1. CuAl2-type Ta2Ni: DFT-r2SCAN mean atomic volume 15.4 A^3/atom; vs measured: volume = 15.55 Å³/atom (diffraction)
2. NaW6CCl18 [P1, #1]: r2SCAN+U+rVV10 mean atomic volume 24.1 A^3/atom
3. CmV(PO4)2 [C2]: r2SCAN+U mean atomic volume 12.2 A^3/atom
4. CaSc5Se6 [C2/m, #12]: DFT-r2SCAN mean atomic volume 21.1 A^3/atom
5. La2Rh4InGa3 [P-4m2]: DFT-r2SCAN mean atomic volume 19.5 A^3/atom
6. C18H16F4N2 [P-1]: r2SCAN+rVV10 mean atomic volume 9.4 A^3/atom
7. Ba2Ca3Si7 [P-62m]: DFT-r2SCAN mean atomic volume 24.7 A^3/atom
8. (C8H6O4)(C4H4N2) [P-1, #2]: r2SCAN+rVV10 mean atomic volume 9.1 A^3/atom; vs measured: volume = 9.83 Å³/atom (293 K, diffraction)
9. Rb2CaPu3O12 [P-1, #2]: r2SCAN+U mean atomic volume 17.1 A^3/atom
10. Sr2CoO4 [Pmmn, #59]: r2SCAN+U mean atomic volume 13.1 A^3/atom
11. SrPd4Zn2Al [R-3m, #166]: DFT-r2SCAN mean atomic volume 17.8 A^3/atom
12. C10H13ClN2O4 [P21, #4]: r2SCAN+rVV10 mean atomic volume 9.6 A^3/atom
13. Mn3GaC2 [P63/mmc, #194]: DFT-r2SCAN mean atomic volume 10.5 A^3/atom
14. Cs2TiI4 [Fmmm, #69]: r2SCAN+U+rVV10 mean atomic volume 45.3 A^3/atom
15. Hf8CoAu2 [C2/m, #12]: DFT-r2SCAN mean atomic volume 20.2 A^3/atom
16. Ra2Ag5AmS6 [C2/m, #12]: DFT-r2SCAN mean atomic volume 24.2 A^3/atom